DFT results

SnPd2AgSe4 in P-3m1 by r2SCAN meta-GGA => shear elastic modulus 13 GPa, Young's modulus 36 GPa
Nb2CaN2 in P63/mmc by r2SCAN meta-GGA => calculated density 6.19 g/cc, decomposition energy (negative if stable) 67 meV atom⁻¹, cohesive energy (E_coh) 6.02 eV per atom, DOS at the Fermi level 0.24 per eV per atom
Ba3P14 in C2 by r2SCAN+rVV10 => net magnetic moment μ 0.0 μ_B/atom
L21 MnCo2Ge by DFT (PBE) => maximum magnetic moment on an individual atom 2.97 μB, magnetization 1.24 T, absolute spin polarisation at the Fermi level 99 %, min(E_non-FM) − EFM 136 meV per magnetic atom [experiment: ordered moment = 3.25 μB (for Mn, XMCD), saturation magnetisation = 1.307 T (bulk)]
cubic CaRbBr3 by r2SCAN+rVV10 => net magnetic moment μ 0.0 μ_B/atom
VLaON2 in Pc by r2SCAN+D4 => average volume per atom 12 Å3/atom
Mo2MnO7 in R-3 by r2SCAN meta-GGA => calculated density 3.10 g/cc, decomposition energy (negative if stable) 30 meV atom⁻¹, cohesive energy (E_coh) 5.53 eV per atom
InAsF6 in R-3 by r2SCAN meta-GGA => calculated density 4.17 g/cc, decomposition energy (negative if stable) 279 meV atom⁻¹, cohesive energy (E_coh) 3.58 eV per atom